DFT results

Formula & Space group & Functional & Remark & Volume [Å³ per atom] & experiment \\
\hline
Cs2TaF2Br4 & No. 12 & r2SCAN+rVV10+SOC & - & 31.4 & - \\
CdHg2S3 & No. 44 & DFT-HSE06 & - & 25.8 & - \\
Nb2Ru & Fmmm & optB86b-vdW & - & 16.6 & - \\
wurtzite CdSe & No. 186 & DFT-PBEsol & - & 28.3 & volume = 28.05 Å³/atom (diffraction) \\
TaWN & P3m1 & DFT-PBEsol & - & 12.7 & - \\
PtPd5 & P-6m2 & DFT-r2SCAN & - & 15.0 & - \\
CsKH2Br4 & I422 & DFT-HSE06 & - & 33.0 & - \\
SrAgTeBr & P4/nmm & DFT-r2SCAN & - & 28.7 & - \\
ZnGeO3 ilmenite & - & DFT-HSE06 & - & 9.9 & - \\
ordered Al0.5Ga0.5PTe2Se2 & No. 1 & MACE-MPA-0 (machine-learned potential) & - & 31.4 & - \\
MgGa8 & No. 139 & DFT-HSE06 & - & 18.5 & - \\
HfGeTe & No. 129 & DFT-PBEsol & - & 20.7 & volume = 21.22 Å³/atom (diffraction) \\
TaAg4 & No. 87 & DFT-PBEsol & - & 16.7 & - \\
Sn3S2Se4 & C2/m & rev-vdW-DF2 & - & 25.3 & - \\
W2Ir3RhAl2 & No. 107 & DFT-r2SCAN & - & 14.1 & - \\
NiNbO4 & C2/m & SevenNet-0 (machine-learned potential) & doubtful: it relaxed to a cell whose proportions differ from the given one's by over 8% & 12.8 & - \\
Ga5N3S3 & No. 25 & PET-OMAD-S (machine-learned potential) & - & 14.9 & - \\
Rb2PdP2 & No. 63 & MACE-MPA-0 (machine-learned potential) & - & 29.9 & - \\
Sc4Hf4BiAs3 & No. 107 & DFT-r2SCAN & - & 20.9 & - \\
ordered Cd0.75Zn0.25S0.75Se0.25 & No. 25 & DFT-HSE06 & - & 24.8 & - \\
ordered Cd0.4Zn0.6S0.4Se0.6 & No. 44 & PET-OMAD-S+D3(BJ) (machine-learned potential) & - & 22.5 & - \\
ZrRuFeSn & P-43m & DFT-HSE06 & - & 15.7 & - \\
Hg8Zn4Se6TeS5 & No. 8 & Stillinger-Weber (force field) & - & 25.3 & - \\
Cs3Rb2CuBiSb & R3m & DFT-r2SCAN & - & 43.3 & - \\
ordered Hf0.5Ti1.5Pd & No. 99 & r2SCAN+rVV10 & - & 16.6 & - \\
iodide of Millon's base (Hg2NI) & - & SOGGA & - & 27.9 & - \\
MgB2C2 & No. 58 & PET-MAD-S 1.6 (machine-learned potential) & - & 9.2 & - \\
ordered Sr0.75Ca0.25S & No. 123 & MACE-MPA-0 (machine-learned potential) & - & 26.8 & - \\
SrTa2O6 & No. 12 & MACE-MPA-0+D3(BJ) (machine-learned potential) & - & 14.8 & SrTa2O6 (Pnma): volume = 13.12 Å³/atom (diffraction) \\
Ti13Ni2 & No. 2 & DFT-r2SCAN & - & 16.2 & - \\
Ni2B & Fm-3m & DFT-r2SCAN & - & 9.3 & Ni2B (I4/mcm): volume = 8.82 Å³/atom (diffraction) \\
Ca3Al2Si2 & No. 71 & PET-OMat-S (machine-learned potential) & - & 24.6 & volume = 23.85 Å³/atom (diffraction) \\